{"formula": "MAX-phase V₂GaN", "case": "+1% uniaxial strain along [0001]", "xc": "CHGNet 0.3.0 (machine-learned potential)", "cell volume per atom [Å^3/atom]": 11.7}
{"formula": "tin(II) oxide (SnO)", "case": "two-dimensional crystal, +1% biaxial strain in its plane", "xc": "DFT-PBEsol", "ionization energy [eV]": 5.45}
{"formula": "orthorhombic GeHf₂O₆", "sg": "C222, orthorhombic", "xc": "MACE-MPA-0 (machine-learned potential)", "lowest ω_opt(Γ) (< 0 if imaginary) [1/cm]": -65.80}
{"formula": "hexagonal Li₂InAs", "sg": "P6₃/mmc, hexagonal", "case": "at 2 GPa", "xc": "DFT-PBEsol", "cell volume per atom [Å^3/atom]": 20.4}
{"formula": "orthorhombic Fe₃Co₄Pd₅", "sg": "Pmmm, orthorhombic", "case": "on the lattice of Fe3Co4Ni5", "xc": "DFT (LDA)", "electronic DOS in a window of about ±0.4 eV centered on the Fermi energy [states/eV per atom]": 0.919, "spin polarization near the Fermi level [%]": -32.94, "highest spin magnetic moment among all atomic sites [μB]": 2.756}
{"formula": "Li2MnN2", "sg": "P-3m1", "case": "-0.75% uniaxial strain along [1-100]", "xc": "LAK", "cell volume per atom [Å^3/atom]": 8.4}
{"formula": "orthorhombic MgAg₂", "sg": "Cmcm, orthorhombic", "xc": "DFT-PBEsol", "cell volume per atom [Å^3/atom]": 17.2}
{"formula": "monoclinic Sc₂GaN₃", "sg": "C2/m, monoclinic", "xc": "revPBE", "calculated E_gap [eV]": 0.88}
{"formula": "cubic niobium monophosphide (NbP)", "sg": "Fm3̄m, cubic", "experiment": "NbP (non-centrosymmetric body-centred tetragonal (NbAs type), I41md): highest zone-centre phonon = 389.2 cm⁻¹ (single crystal, 300 K, polarized micro-Raman)", "xc": "MACE-MPA-0 (machine-learned potential)", "remark": "without LO-TO splitting", "highest phonon wavenumber at q = 0 (without LO–TO splitting) [1/cm]": 257}
{"formula": "cubic beryllium telluride (BeTe)", "sg": "F4̄3m, cubic", "experiment": "bulk modulus = 66.8 GPa", "xc": "DFT-PBEsol", "K_0 [GPa]": 60}
{"formula": "hexagonal NbSSe", "sg": "P6̄m2, hexagonal", "xc": "GFN1-xTB (tight binding)", "cell volume per atom [Å^3/atom]": 16.2}
{"formula": "MgGeO3", "sg": "R32", "xc": "rigid-ion Morse (force field)", "lowest ω_opt(Γ) (< 0 if imaginary) [1/cm]": 188.2}
{"formula": "tetragonal magnesium monoxide (MgO)", "sg": "P4/mmm, tetragonal", "experiment": "MgO (rock-salt, Fm-3m): band gap = 7.8 eV (approximate)", "xc": "rev-vdW-DF2", "calculated E_gap [eV]": 1.82}
{"formula": "Si2CGe", "sg": "P3m1", "xc": "DFT (r2SCAN)", "electronic DOS in a window of about ±0.2 eV centered on the Fermi energy [states/eV per atom]": 0.163}
{"formula": "Ag3Cu3Sn2", "sg": "Pm", "xc": "DFT-PBEsol", "cell volume per atom [Å^3/atom]": 16.1}
{"formula": "tetragonal lanthanum oxytelluride (La₂O₂Te)", "sg": "I4/mmm, tetragonal", "case": "on the lattice of Gd2O2Te", "xc": "DFT (LDA)", "calculated minimum direct band gap [eV]": 1.962}
{"formula": "trigonal Ta₃B₂Si", "sg": "P3̄m1, trigonal", "case": "+2.4% uniaxial strain along [0001]", "xc": "RPBE", "electronic DOS in a window of about ±0.2 eV centered on the Fermi energy [states/eV per atom]": 0.421}
{"formula": "trigonal Ge₂Si₃C₃Sn₂", "sg": "P3m1, trigonal", "xc": "DFT (LDA)", "electronic DOS in a window of about ±0.2 eV centered on the Fermi energy [states/eV per atom]": 0.154}
{"formula": "Hf2N2O", "sg": "Cmc21", "xc": "PBE+U", "calculated minimum direct band gap [eV]": 3.430}
{"formula": "Pt8Bi2Te", "sg": "P4/mmm", "case": "at 4.5 GPa", "xc": "DFT-PBEsol", "unit-cell parameter a [Å]": 3.945, "c-axis length [Å]": 12.47, "ρ [g/cm³]": 18.02, "⟨d_NN⟩ [Å]": 2.759, "shortest Te–neighbor distance in the first coordination shell [Å]": 2.713, "longest Te bond length in the first coordination shell [Å]": 2.713}
{"formula": "rhombohedral Hf₅Al₂C₃", "sg": "R3̄m, rhombohedral", "case": "-3.6% biaxial strain in the (0001) plane, other dimensions held", "xc": "DFT-PBE", "E_strained − E_unstrained [meV per atom]": 55.01, "half-trace of the in-plane stress tensor (compression negative) [GPa]": -16.55}
{"formula": "trigonal WMoS₃Te", "sg": "P3m1, trigonal", "case": "+3% biaxial strain in the (0001) plane", "xc": "DFT (LDA)", "E_strained − E_unstrained [meV per atom]": 25.66, "half-trace of the in-plane stress tensor (compression negative) [GPa]": 7.287}
{"formula": "SrCaTi2O6", "sg": "I4mm", "xc": "DFT-PBE", "lowest ω_opt(Γ) (< 0 if imaginary) [1/cm]": -118.5, "⟨ε_∞⟩": 5.565, "orientationally averaged refractive index in the long-wavelength limit": 2.359, "birefringence (n_e − n_o)": -0.152}
{"formula": "tetragonal Sr₂CaTi₃O₉", "sg": "P4/mmm, tetragonal", "xc": "SevenNet-l3i5 (machine-learned potential)", "heat of formation [eV/atom]": -3.12}
{"formula": "orthorhombic Ag₂PbGeTe₄", "sg": "Ama2, orthorhombic", "case": "-2.4% biaxial strain in the (001) plane", "xc": "PET-OMat-S (machine-learned potential)", "E_strained − E_unstrained [meV per atom]": 4.721, "half-trace of the in-plane stress tensor (compression negative) [GPa]": -0.987}
{"formula": "tetragonal W₂MoGe₃Si₃", "sg": "I4mm, tetragonal", "case": "-2% biaxial strain in the (001) plane", "xc": "DFT-PBEsol", "cell volume per atom [Å^3/atom]": 13.7}
{"formula": "tetragonal InAuO", "sg": "P4₂22, tetragonal", "xc": "DFT (r2SCAN)", "remark": "doubtful", "mean Au-site bond distance (CN = 2) [Å]": 2.028}
{"formula": "monoclinic PdAg₂Cu₃Sn₂", "sg": "Pm, monoclinic", "xc": "DFT (LDA)", "electronic DOS in a window of about ±0.2 eV centered on the Fermi energy [states/eV per atom]": 0.293}
{"formula": "rutile-type nickelous fluoride", "xc": "PET-OMat-S (machine-learned potential)", "remark": "not the ground state; without LO-TO splitting", "highest phonon wavenumber at q = 0 (without LO–TO splitting) [1/cm]": 507}
{"formula": "tetragonal Pb₂FeNbO₆", "sg": "P4/mmm, tetragonal", "case": "+0.8% biaxial strain in the (001) plane", "xc": "DFT-PBEsol", "remark": "doubtful", "E_strained − E_unstrained [meV per atom]": 1.132, "half-trace of the in-plane stress tensor (compression negative) [GPa]": 2.248}
{"formula": "tetragonal TiHfCN", "sg": "P4/mmm, tetragonal", "case": "+1% biaxial strain in the (001) plane", "xc": "DFT-PBE", "lattice strain Δd/d_0 of the (001) planes [%]": -0.379}
{"formula": "Ti3W3Ru7", "sg": "R3m", "case": "+2.4% biaxial strain in the (0001) plane", "xc": "PET-OMat-S (machine-learned potential)", "E_strained − E_unstrained [meV per atom]": 17.19, "half-trace of the in-plane stress tensor (compression negative) [GPa]": 7.351}